Computed values

Bi₂CaO₆Zr (space group R3̄); DFT-r2SCAN; V/N 15.3 Å^3/atom
ordered Ga₀.₅Al₀.₅As (space group R3̄m); PET-MAD-S 1.6 (machine-learned potential); ΔEf -0.14 eV/atom
RuIr3 (space group Pmmm); DFT-HSE06 (remark: doubtful: it includes the strain energy of another functional's geometry); ΔEf -0.02 eV/atom
Mn₃V₈W (space group P4̄m2); AM05; total magnetic moment per atom 0.40 μB per atom
Hf₂In (space group P6₃/mmc); DFT-HSE06; Debye characteristic temperature from elastic data 252.9 K
Sc3TlIn2Te6 (space group C2/m); MS2 (remark: doubtful: it includes the strain energy of another functional's geometry); ΔEf -0.89 eV/atom
CaCdK₂Sb₂ (space group P4̄m2), uniaxial [100] strain of -1.2%; DFT-HSE06; theoretical band-gap energy 1.27 eV
Ga₂SSe₂ (space group Imm2); DFT-r2SCAN; electron effective mass 0.20 m0
Mg₂NiO₃ (space group Immm), uniaxial [100] strain of -0.5%; PBEsol+DMFT; largest screened d-shell local moment in the paramagnetic phase 1.882 μB; largest instantaneous d-shell magnetic moment 1.911 μB
CCa₂La₄NSn₂ (space group I4/mmm); LDA (VWN) (remark: doubtful: it includes the strain energy of another functional's geometry); mixing energy relative to CaLa₂SnN and CaLa₂SnC in the P4/mmm structure -4.476 meV atom⁻¹
C₂SbTeZr₄ (space group P6̄m2); DFT-PBEsol; lowest q = 0 optical phonon frequency ν_opt (minus sign if imaginary) 86.41 cm^-1; phonon-limited in-plane resistivity ρab at room temperature 22.60 μΩ cm; ρc (phonon-limited, 300 K) 39.29 μΩ cm; electron-phonon coupling constant λ 0.426; electron mean free path λ (300 K) 7.957 nm
Si₃Te₄ (space group R3̄m); rVV10 (remark: without LO-TO splitting); highest Γ-point phonon frequency 292 cm^-1
Hg₂Mg₄SeTe₅ (space group P3m1); SOGGA (remark: without LO-TO splitting); highest Γ-point phonon frequency 295 cm^-1
Cu₄Ni₂PtRh (space group Fmm2); DFT (LDA); total magnetic moment per atom 0.14 μB per atom
Ca₂FInO₃ (space group P4/nmm); DFT-HSE06; V/N 14.6 Å^3/atom
Ca₅Mg₃Si₄ (space group P4̄3m); mBJ; theoretical band-gap energy 1.13 eV
zinc-blende AlAs (space group F-43m), -1% biaxial strain in the (111) plane; DFT-PBEsol (remark: without LO-TO splitting); highest Γ-point phonon frequency 360 cm^-1; vs measured: unstrained AlAs (zinc blende, F-43m): highest zone-centre phonon 363 cm⁻¹ (Raman)
B₂BaBi₂S₈Sr (space group Cm); B3PW91 (remark: doubtful: it includes the strain energy of another functional's geometry); mixing energy relative to BaBiBS₄ and SrBiBS₄ in the C2/m structure 1.497 meV atom⁻¹
ordered ZnS₀.₈Te₀.₂ (space group I4̄); AM05; V/N 20.9 Å^3/atom
MgNZr₂ (space group R3m); optB86b-vdW; density of states within about 0.2 eV of the Fermi energy 0.691 states/eV per atom; mean carrier speed at the Fermi energy 3.212 10⁵ m/s
BeCd₄Te₅ (space group I4̄); DFT-PBEsol; ΔEf -0.37 eV/atom
zincblende copper(II) oxide, uniaxial [110] strain of +2.4%; DFT-PBEsol; lowest q = 0 optical phonon frequency ν_opt (minus sign if imaginary) 320.8 cm^-1
Al3PAs2 (space group Imm2), +1.5% biaxial strain in the (001) plane; DFT-PBEsol; strain-induced change in total energy 3.357 meV atom⁻¹; average in-plane stress (σxx + σyy)/2 (tensile > 0) 1.616 GPa
Cs₃Na₂P₂Rb (space group P3m1); SCAN; ΔEf -0.35 eV/atom
dipotassium tellurate (K₂TeO₄) (space group I4/mmm); RPA@r²SCAN; ΔEf -1.58 eV/atom
BaHfSiO5 (space group C2/c); DFT-r2SCAN; ΔEf -3.41 eV/atom
As₂AuBa₂Li (space group P6̄m2), under biaxial strain of +2% in the (101̄0) plane; DFT-r2SCAN; lowest q = 0 optical phonon frequency ν_opt (minus sign if imaginary) 57.78 cm^-1
I₆Na₂Pt (space group R3̄); rVV10; V/N 35.0 Å^3/atom
PbNbO3 (space group Pm-3m); DFT-r2SCAN; density of states within about 0.2 eV of the Fermi energy 0.396 states/eV per atom; arithmetic mean of the Voigt and Reuss shear moduli 35.20 GPa; Young's modulus (Voigt–Reuss–Hill average) 99.59 GPa; C11 336.5 GPa; C12 124.2 GPa; C44 13.05 GPa
Al₄Bi₃Ga₂P₃ (space group P4̄m2); DFT-r2SCAN (remark: doubtful: the gap is so narrow that the bands may be inverted); electron effective mass 0.06 m0
MoNb5N6 (space group P-62m); DFT (LDA); ΔEf -1.42 eV/atom
ordered TaW₀.₅Mo₀.₅ (space group P4mm); DFT-PBEsol; density of states within about 0.2 eV of the Fermi energy 0.599 states/eV per atom; mean carrier speed at the Fermi energy 7.177 10⁵ m/s; arithmetic mean of the Voigt and Reuss shear moduli 107.3 GPa; Young's modulus (Voigt–Reuss–Hill average) 281.9 GPa; C11 423.1 GPa; C12 174.0 GPa